Calculated properties

With r2SCAN+D3(BJ), we obtain for RbKLi2Se2 (P4mm) (+3% biaxial strain in the (110) plane) a static ε_r of 8.4. With r²SCAN, we obtain for LiNbO3-type zinc metastannate (R3c, rhombohedral) (+2% biaxial strain in the (11-20) plane) a static ε_r of 17.2. With GGA-PBEsol, we obtain for CdBe7S5Se3 (P3m1) a static ε_r of 8.0. Calculations on monoclinic Mg₂Cd₂STe₃ (Cm, monoclinic) (at 1 GPa) with GGA-PBEsol (remark: doubtful) yield a static ε_r of 9.3. With r²SCAN, we obtain for beta-TaNO (P21/c) (+2% biaxial strain in the (001) plane) a static ε_r of 27.8. Calculations on monoclinic aluminum niobate (P2/c, monoclinic) (+1% biaxial strain in the (100) plane) with GGA-PBEsol yield a static ε_r of 24.4. Measurements on unstrained AlNbO4 (C2/m) find a static permittivity of 12 (ceramic, microwave frequency). With r²SCAN, we obtain for BaAl2O4 (P6322) (+5.4% shear strain between [1-100] and [0001]) a static ε_r of 11.1. Calculations on tetragonal lanthanum phosphate (I4₁/a, tetragonal) (on the lattice of LaAsO4) with r²SCAN yield a static ε_r of 23.5. In experiments on unstrained LaPO4 (P21/c), the static permittivity is 10.4 (polycrystal, microwave resonance). Calculations on orthorhombic ordered In₀.₂Al₀.₈P (Imm2, orthorhombic) (+6.75% shear strain between [100] and [001]) with GGA-PBEsol (remark: doubtful) yield a static ε_r of 11.3. Calculations on CsHF (C2/m) (+1.5% uniaxial strain along [100]) with r²SCAN yield a static ε_r of 5.8. Calculations on tetragonal K₂SCl₄IBr (I4, tetragonal) with r²SCAN yield a static ε_r of 10.2. Calculations on rhombohedral RbClF₆ (R3̄m, rhombohedral) (on the lattice of RbBrF6) with r2SCAN+D3(BJ)-ATM yield a static ε_r of 9.8. With r²SCAN, we obtain for Mg2SiO4 (P-3m1) (+3.6% uniaxial strain along [11-20]) a static ε_r of 8.8. Experimentally, unstrained Mg2SiO4 (Pnma) has a static permittivity of 6.22. With GGA-PBEsol, we obtain for monoclinic yttrium niobate (P2/c, monoclinic) a static ε_r of 17.3. Calculations on AsB3O6 (C2) with GGA-PBEsol yield a static ε_r of 9.4. Calculations on orthorhombic BeHgZnTe₃ (Imm2, orthorhombic) with GGA-PBEsol (remark: doubtful) yield a static ε_r of 14.2.